PET-MAD-S 1.6 (machine-learned potential) run on Cu2ZnGeTeSe3 (space group Cm) finished: transverse elastic wave velocity in the polycrystal = 2.148 km s⁻¹, Debye characteristic temperature from elastic data = 251.1 K
PET-OMat-S (machine-learned potential) run on ScInO3 (space group R3), tin replacing indium (Sn_{In}) (site 1 of 2), 1-in-8 replacement finished: substitution energy = 0.23 eV
HSE06 run on UCu2Si2 (space group P4/nmm) finished: average DOS within approximately ±0.4 eV of the Fermi level = 0.264 states/eV per atom, electron spin polarization in an energy window around E_F = 19.40 %, max. atomic spin moment m_s = 2.012 μB [experiment: UCu2Si2 (I4/mmm): ordered moment = 2 μB (for U, neutron powder diffraction)]
HSE06 run on Ag5Zn2Ga4(110) slab (space group C2/m), d_slab = 9.0 Å finished: work function Φ = 4.08 eV
PET-OMAD-S (machine-learned potential) run on Sc5CuZn4 (space group P4/mmm), neutral antisite copper on the scandium sublattice (Cu_{Sc}) (site 3 of 3), 40-atom cell, chemical potentials of the pure elements finished: E_form = 0.96 eV
PBEsol+DMFT run on FeCoAs (space group P-62m) finished: largest long-lived d-shell local moment in the paramagnetic state = 1.577 μB, max. d-shell μ_inst = 2.202 μB
r2SCAN+rVV10 run on SnIrPtO6 (space group Cm) finished: calculated bandgap energy = 0.00 eV
r2SCAN run on NbRuRhAl, (110)-oriented film, roughly 8 Å in thickness, outermost Al sites occupied by Cu finished: work function Φ = 4.54 eV
PBEsol run on LaTiP2O8 (space group C2), chlorine replacing oxygen (Cl_{O}) (site 4 of 4), 1-in-32 replacement finished: total magnetic moment per cell = 5 μB, max. atomic spin moment m_s = 0.942 μB
HSE06 run on TaNb3Mo (space group P-1), vanadium replacing tantalum, 1-in-6 replacement finished: average DOS within approximately ±0.4 eV of the Fermi level = 0.896 states/eV per atom
PBEsol+SOC run on U3Si (space group I4/mcm), (101) surface, 4.8 Å film finished: work function Φ = 3.75 eV
r2SCAN run on orthorhombic TiNiSi finished: D_calc = 5.744 g/cm3, mean distance to the closest neighbouring atom = 2.385 Å, lattice parameter a = 6.131 Å, b = 3.644 Å, c = 6.970 Å, mean separation ⟨d⟩ between nickel and its 4 closest neighbors = 2.315 Å [experiment: a = 6.139 Å (powder, Guinier X-ray diffraction, on the paper's own axes)]